Computed values

Within PBEsol, neutral antisite vanadium on the Co sublattice in CoVSi in P-62m (supercell size: 27 atoms) is found to have a density of states within about 0.4 eV of the Fermi level of 0.987 states/eV per atom, a largest spin moment on one atom of 0.000 μB and a spin polarisation near the Fermi level of 0.23 %.
PbAl11Ru2 in Imm2 (near pair) was studied in r2SCAN, where its density of states within about 0.4 eV of the Fermi level equals 0.329 states/eV per atom and its interaction energy of the pair (negative for attraction) equals 0.215 eV.
Within HSE06, Co4P4Te3Se in Pc is found to have a calculated band gap of 1.1 eV.
Within HSE06, Ag2SiS3(100) surface in Cmc21 (11.4 Å slab) is found to have a calculated smallest direct gap of 2.983 eV.
double perovskite OsScCa2O6(010) surface (8.4 Å slab) was studied in HISS (remark: not the ground state), where its calculated band gap equals 2.8 eV.
Within r2SCAN, Ag2Te3(001) surface in Immm (5.0 Å slab) is found to have a mean distance to the nearest neighbour of 2.790 Å, a distance between the film's outermost nuclei of 3.773 Å and a shortest distance between two atoms of 2.768 Å.
CaSO in Imm2 was studied in HISS (remark: doubtful: the cell and its end members may not have kept one structure), where its energy of mixing from CaO2 and CaS2 in the Immm structure equals -89.58 meV/atom.
Within LDA, MoGe11N16 in P2/m (remark: doubtful: the moment doesn't fit the electron count, so bands are partly filled on this k-mesh) is found to have a largest spin moment on one atom of 1.104 μB.
Within rVV10, an isolated sheet of VSe2H in R3m (5-layer slab) (remark: doubtful) is found to have an ionization energy of 5.5 eV.
Ga4Ir5Ru(110) surface in P4/mmm (8.0 Å slab) was studied in r2SCAN, where its mean distance to the nearest neighbour equals 2.537 Å, its distance between the film's outermost nuclei equals 6.730 Å and its shortest distance between two atoms equals 2.431 Å.
MnBaS2O8 in P321 was studied in HISS, where its calculated widest gap near the Fermi level equals 7.492 eV, its calculated gap between filled and empty levels equals 7.492 eV and its largest spin moment on one atom equals 4.500 μB.
Mo4NbSSe9 in Cm was studied in r2SCAN, where its density of states within about 0.4 eV of the Fermi level equals 0.341 states/eV per atom.
Within r2SCAN+rVV10, CuBr2 (cupric bromide) in C2/m is found to have a density of states within about 0.2 eV of the Fermi level of 0.681 states/eV per atom and a mean Fermi velocity of 3.446 10⁵ m/s.
Within sX-LDA, AuBa2O2I(11-20) surface in R-3m (8.7 Å slab) (remark: doubtful: it includes the strain energy of another functional's geometry) is found to have a surface energy of 0.5 J/m².
Within PBEsol, AgNiCo2(110) surface in P4mm (5.5 Å slab) is found to have a magnetic moment of 1.0 μB per atom.
In the lab, GeTe (distorted rock salt, R3m) shows a band gap of 0.6 eV. Within rVV10, GeTe (germanium monotelluride) in Fmmm (remark: doubtful: it relaxed to a cell whose proportions differ from the given one's by over 8%) is found to have a calculated band gap of 0.0 eV.
A Sc_S^0 center in ZrScS in P4/nmm (supercell size: 24 atoms) was studied in r2SCAN, where its density of states within about 0.4 eV of the Fermi level equals 0.757 states/eV per atom.
Within r2SCAN+rVV10, an Al_Hf^0 center in AlGa2Hf2 in Fdd2 (30-atom cell, chemical potentials of the pure elements) is found to have a formation energy of 2.4 eV.
Within HSE06+D3, an isolated sheet of LiH2N in C2/c (1-layer-thick film) is found to have a calculated smallest direct gap of 4.127 eV.
Al3Rh(11-20) surface in P63/mmc (8.5 Å slab) was studied in PBEsol, where its surface energy equals 1.4 J/m².
Within PBEsol, Cd6S5Se in Pmmm is found to have a density of states within about 0.4 eV of the Fermi level of 0.230 states/eV per atom.
Within HSE12, a Sb_Mg center in VMgO3 in Cmcm (with 25% antimony) is found to have a calculated gap between filled and empty levels of 3.551 eV, a net spin moment of the cell of 5 μB and a largest spin moment on one atom of 1.805 μB.
Within HSE06, MoSi2-type Al2Os(001) surface (8.3 Å slab) is found to have a calculated band gap of 0.0 eV.
Experimentally, Pt (Fm-3m) has a volume of 15.08 Å³/atom (diffraction). Pt (platinum) in I4/mmm was studied in r2SCAN, where its volume equals 15 Å³ per atom.
Ga3InP2As2(010) surface in Cm (6.0 Å slab) was studied in r2SCAN, where its surface energy equals 0.8 J/m².
Within HSE12s, AgMgBa(100) surface in P4/nmm (9.4 Å slab) (remark: doubtful) is found to have a density of states within about 0.2 eV of the Fermi level of 0.545 states/eV per atom.
Within r2SCAN+rVV10, InGaBi2 in I-42d is found to have a density of states within about 0.2 eV of the Fermi level of 0.050 states/eV per atom.
GeBi2Se4 in R-3m (with +0.8% equibiaxial strain parallel to (0001) in the ordered crystal's frame) was studied in BEEF-vdW, where its density of states within about 0.4 eV of the Fermi level equals 0.464 states/eV per atom.
Within r2SCAN, La2Fe4AsPN2 in Amm2 (remark: doubtful: the cell and its end members may not have kept one structure) is found to have an energy of mixing from LaFe2PN and LaFe2AsN in the Cmcm structure of -197.4 meV/atom.
YBiO4 in P2/c was studied in r2SCAN, where its formation energy equals -2.2 eV per atom.
BiCu2AgF8 in I422 was studied in HSE06 (remark: doubtful), where its calculated widest gap near the Fermi level equals 3.662 eV.
Within r2SCAN, CaInAlF6 in P312 is found to have a lattice constant a of 5.573 Å and a lattice constant c of 5.644 Å.